Calculated properties

Within PET-MAD-S 1.6 (machine-learned potential), trigonal ordered In0.5Ga0.5P [P3m1] is found to have a C44 of 31.65 GPa, a Poisson's ratio (Hill) of 0.272, a Vickers hardness (empirical model) of 5.763 GPa, a polycrystalline longitudinal sound velocity of 5.228 km/s, a shear sound speed (polycrystalline) of 2.926 km/s and a θD from the mean sound velocity of 341.2 K.

hexagonal B2NP [P-6m2] was studied in PET-MAD-S 1.6+D3(BJ) (machine-learned potential), where its C44 equals 2.15 GPa and its Poisson's ratio (Hill) equals 0.323.

Within DFT (PBEsol), cubic ordered AlSb0.25As0.75 [P-43m] is found to have a C44 of 45.54 GPa, a Poisson's ratio (Hill) of 0.263, a Vickers hardness (empirical model) of 5.381 GPa, a polycrystalline longitudinal sound velocity of 5.424 km/s, a shear sound speed (polycrystalline) of 3.078 km/s and a θD from the mean sound velocity of 348.1 K.

cubic LiCuS [F-43m] was studied in DFT (PBEsol), where its C44 equals 51.50 GPa.

Within Stillinger-Weber (force field), trigonal ordered HgS0.75Se0.25 [P3m1] is found to have a C44 of 20.44 GPa, a Poisson's ratio (Hill) of 0.341, a polycrystalline longitudinal sound velocity of 3.461 km/s, a shear sound speed (polycrystalline) of 1.699 km/s and a θD from the mean sound velocity of 192.2 K.

Within PET-OMat-S (machine-learned potential), Pb4SeTe3 [P4/mmm] is found to have a C44 of 9.30 GPa, a Poisson's ratio (Hill) of 0.281, a polycrystalline longitudinal sound velocity of 2.762 km/s, a shear sound speed (polycrystalline) of 1.525 km/s and a θD from the mean sound velocity of 155.9 K.

As measured, Co (Fm-3m) has a C44 of 92 GPa (298 K) and a Debye temperature of 410 K (cubic). As measured, Co (P63/mmc) has a transverse speed of sound of 3000 m/s. As measured, Co (cubic close-packed (fcc), nanocrystalline, Fm-3m) has an ordered moment of 1.8 μB (film, 21.6 nm, for Co, 300 K, SQUID magnetometry). Within DFT (PBE), cubic Co [Fm-3m] is found to have a C44 of 149.7 GPa, a highest spin magnetic moment among all atomic sites of 1.755 μB, a shear sound speed (polycrystalline) of 3.419 km/s and a θD from the mean sound velocity of 512.4 K.

Within PET-OMAD-S (machine-learned potential), Ta4NbC5 [I4/mmm] is found to have a C44 of 106.8 GPa, a Poisson's ratio (Hill) of 0.284, a polycrystalline longitudinal sound velocity of 6.160 km/s, a shear sound speed (polycrystalline) of 3.384 km/s and a θD from the mean sound velocity of 505.7 K.

TiMnN [I-4m2] was studied in MACE-MPA-0 (machine-learned potential), where its C44 equals 87.50 GPa, its Poisson's ratio (Hill) equals 0.166, its polycrystalline longitudinal sound velocity equals 5.975 km/s, its shear sound speed (polycrystalline) equals 3.782 km/s and its θD from the mean sound velocity equals 550.6 K.

Ge3C [P-3m1] was studied in GFN1-xTB (tight binding), where its C44 equals 35.26 GPa.

Within PET-MAD-S 1.6 (machine-learned potential), tetragonal In2GaN3 [I-4m2] is found to have a C44 of 100.2 GPa, a Poisson's ratio (Hill) of 0.303, a Vickers hardness (empirical model) of 10.44 GPa, a polycrystalline longitudinal sound velocity of 6.034 km/s, a shear sound speed (polycrystalline) of 3.210 km/s and a θD from the mean sound velocity of 442.3 K.

rhombohedral CdZnAsCl [R3m] was studied in PET-OMAD-S (machine-learned potential), where its C44 equals 6.21 GPa.

Within DFT (r2SCAN), CsCl-type RuGa is found to have a C44 of 122.0 GPa, a Poisson's ratio (Hill) of 0.306, a polycrystalline longitudinal sound velocity of 5.831 km/s, a shear sound speed (polycrystalline) of 3.085 km/s and a θD from the mean sound velocity of 431.0 K.

Li2ScTaRh4 [R-3m] was studied in MACE-MPA-0 (machine-learned potential), where its C44 equals 49.44 GPa.

tetragonal ZrZn2Ga [P4/mmm] was studied in MACE-MPA-0 (machine-learned potential), where its C44 equals 83.09 GPa, its Poisson's ratio (Hill) equals 0.244, its polycrystalline longitudinal sound velocity equals 5.454 km/s, its shear sound speed (polycrystalline) equals 3.175 km/s and its θD from the mean sound velocity equals 409.1 K.

Within PET-OMAD-S (machine-learned potential), rutile-type WO2 is found to have a C44 of 127.4 GPa and a Poisson's ratio (Hill) of 0.296.

trigonal Ba2TiNbTe6 [P-3m1] was studied in SevenNet-0 (machine-learned potential), where its C44 equals 1.85 GPa.

cubic BaVO3 [Pm-3m] was studied in DFT (LDA), where its C44 equals 143.4 GPa, its Poisson's ratio (Hill) equals 0.242, its polycrystalline longitudinal sound velocity equals 7.510 km/s, its shear sound speed (polycrystalline) equals 4.382 km/s and its θD from the mean sound velocity equals 640.0 K.

Experiment gives Ag (Fm-3m) a C44 of 46.1 GPa (A1, single crystal, 298 K, adiabatic). face-centered cubic Ag was studied in LAK, where its C44 equals 40.03 GPa.

Within PET-OMat-S (machine-learned potential), trigonal Al3PAsSb [P3m1] is found to have a C44 of 31.65 GPa, a Poisson's ratio (Hill) of 0.260, a Vickers hardness (empirical model) of 5.422 GPa, a polycrystalline longitudinal sound velocity of 5.654 km/s, a shear sound speed (polycrystalline) of 3.220 km/s and a θD from the mean sound velocity of 366.1 K.

Within PET-MAD-S 1.6+D3(BJ) (machine-learned potential), tetragonal AuI [P4_2/ncm] is found to have a C44 of 9.17 GPa and a Poisson's ratio (Hill) of 0.345.

trigonal Zr2TaN3 [P-3m1] was studied in PET-OMat-S (machine-learned potential), where its C44 equals 164.6 GPa, its Poisson's ratio (Hill) equals 0.312, its polycrystalline longitudinal sound velocity equals 6.591 km/s, its shear sound speed (polycrystalline) equals 3.448 km/s and its θD from the mean sound velocity equals 506.8 K.

Within SevenNet-l3i5 (machine-learned potential), tetragonal ordered YSc0.5Al0.5N2 [I4/mmm] is found to have a C44 of 122.1 GPa.

tetragonal YAlN2 [P4/mmm] was studied in MACE-MPA-0 (machine-learned potential), where its C44 equals 111.6 GPa, its Poisson's ratio (Hill) equals 0.229, its polycrystalline longitudinal sound velocity equals 8.082 km/s, its shear sound speed (polycrystalline) equals 4.790 km/s and its θD from the mean sound velocity equals 684.2 K.